Calculations on CuBa2Si2O7 [P-421m, No. 113] with SevenNet-l3i5 (machine-learned potential) yield a mean atomic volume of 15.8 Å^3/atom. Experiment gives CuBa2Si2O7 (P-421m) a volume of 15.19 Å³/atom (diffraction).
Calculations on Pd2Rh2Co [I4/mmm, No. 139] with MACE-MPA-0 (machine-learned potential) yield a mean atomic volume of 14.1 Å^3/atom.